Calculated properties

compound, symmetry, system, method, remark, result, observed
AgHgSbO4, I-4, -, TM, -, theoretical bandgap 0.0 eV, -
h-magnesium oxide, -, -, PBEsol+D3, -, mean atomic volume 11 Å3/atom, MgO (Fm-3m): volume = 9.34 Å³/atom (diffraction)
tetragonal Fr2WOCl5, I4mm, under an applied pressure of 2 GPa, TASK, -, "near-Fermi-level density of states (DOS, window half-width ≈ 0.2 eV) 0.480 states/eV per atom", -
hexagonal ZnMoN2, P6_3/mmc, biaxially strained by +0.5% in the (0001) plane, SevenNet-0 (machine-learned potential), -, strain energy 0.760 meV/atom; avg. in-plane stress (+ = tension) 2.442 GPa, -
orthorhombic Pb3CdTe4, Pmmm, biaxially strained by -1% in the (001) plane, r2SCAN meta-GGA, without LO-TO splitting, highest Γ-point phonon frequency 115 cm⁻¹, -
rhombohedral Pb3GeSe4, R-3m, -, r2SCAN meta-GGA, -, mean atomic volume 28 Å3/atom, -
tetragonal Zr4AgGa, I422, -, r2SCAN meta-GGA, -, formation enthalpy -0.2 eV atom⁻¹, -
TiRhAg2, I4/mmm, at 3 GPa, r2SCAN meta-GGA, -, mean atomic volume 15 Å3/atom, -
BaSrSi4, Immm, -, rev-vdW-DF2, doubtful: it includes the strain energy of another functional's geometry, formation enthalpy -0.3 eV atom⁻¹, -
L10 AuCu, P4/mmm, "-2.4% uniaxial strain along [001], other dimensions held", r2SCAN meta-GGA, doubtful, mean Fermi velocity ⟨v_F⟩ 9.958 10⁵ m/s, -
orthorhombic Fe3PtPd2, Cmmm, -, PBEsol+DMFT, -, highest long-lived on-site d-electron moment in the paramagnetic (PM) phase 2.674 μB; largest instantaneous d-shell magnetic moment 2.858 μB, -
trigonal BTeF, P3m1, -, DD-PBE0, -, theoretical bandgap 2.8 eV, -
AgPN2, I-42d, -, M06, -, theoretical minimum direct energy gap 4.956 eV, -
monoclinic CeZrPd2Sb2, C2/m, uniaxial strain ε = +1.5% along [11-20], HSE06 hybrid DFT, -, largest single-site spin moment (m_max) 0.992 μB, -
monoclinic YAlTe3, P2_1/m, -, DFT (PBEsol), -, bulk modulus K 21 GPa, -
trigonal GeS2 (germanium disulfide), P3_121, +1.5% biaxial (0001) strain at constant perpendicular cell length, optB88-vdW, without LO-TO splitting, highest Γ-point phonon frequency 369 cm⁻¹, -
tetragonal Sc2SbTe, P4/mmm, -, DFT (PBEsol), -, Debye temperature Θ_D from the average sound velocity 300.0 K, -
orthorhombic AuCu4In3, Pmm2, -, r2SCAN+SOC, doubtful: it includes the strain energy of another functional's geometry, formation enthalpy 0.0 eV atom⁻¹, -
FeB-type lanthanum monosilicide, Pnma, -, DFT (PBEsol), -, "near-Fermi-level density of states (DOS, window half-width ≈ 0.2 eV) 0.882 states/eV per atom", -
rhombohedral CsRbSrSe2O8, R3m, -, DFT (PBEsol), without LO-TO splitting, highest Γ-point phonon frequency 885 cm⁻¹, -
rhombohedral Cs2K2ZnP2, R-3m, -, SevenNet-0 (machine-learned potential), -, softest optical mode frequency at q = 0 (negative if unstable) 38.28 cm⁻¹, -
1T-silicon ditelluride, P-3m1, uniaxial strain ε = -1% along [11-20], rVV10, -, mean atomic volume 29 Å3/atom, -
tetragonal MgZr4Cu, P4/mmm, -, SevenNet-l3i5 (machine-learned potential), -, elastic stiffness c44 41.26 GPa; polycrystalline Poisson's ratio ν (Hill average) 0.353; longitudinal sound velocity v_l (polycrystalline) 4.309 km s⁻¹; S-wave velocity of the polycrystalline material 2.055 km s⁻¹; Debye temperature Θ_D from the average sound velocity 248.1 K, -
monoclinic NbV2In3, C2/m, -, HSE06 hybrid DFT, -, theoretical bandgap 0.0 eV, -
rhombohedral Ti4SiN3, R-3m, -, DFT (PBEsol), -, "near-Fermi-level density of states (DOS, window half-width ≈ 0.2 eV) 0.549 states/eV per atom", -
monoclinic ScVO4 (scandium vanadate), P2/c, uniaxial strain ε = -2.4% along [010], r2SCAN meta-GGA, -, lattice parameter along the a axis 4.771 Å; cell length b 5.123 Å; unit cell dimension c 4.981 Å; crystallographic density D_x 4.400 g cm⁻³; average nearest-neighbour interatomic distance 1.828 Å; shortest Sc–X distance (X in the first shell) 2.118 Å, unstrained ScVO4 (I41/amd): density = 3600 kg/m³
tetragonal WFe3Si2, P4/mmm, uniaxial strain ε = +1.5% along [100], DFT (PBEsol), -, softest optical mode frequency at q = 0 (negative if unstable) 124.7 cm⁻¹, -
cubic Mg3Au4Sn, Im-3m, -, rev-vdW-DF2, -, "near-Fermi-level density of states (DOS, window half-width ≈ 0.2 eV) 0.305 states/eV per atom", -
orthorhombic Hf2ZrGa3Al6, Fmmm, biaxially strained by +0.8% in the (001) plane, r2SCAN meta-GGA, -, mean atomic volume 17 Å3/atom, -
orthorhombic LuSeF, Cmcm, -, PET-MAD-S 1.6 (machine-learned potential), -, relative energy vs. the P4/nmm polymorph -57.86 meV/atom, -
CaMn2Bi2, P21/m, -, HSE06 hybrid DFT, not the ground state; doubtful: it relaxed to a cell whose proportions differ from the given one's by over 8%, mean atomic volume 28 Å3/atom, -
trigonal Na2BaS2, P-3m1, -, DFT (PBEsol), -, static ε_r 10, -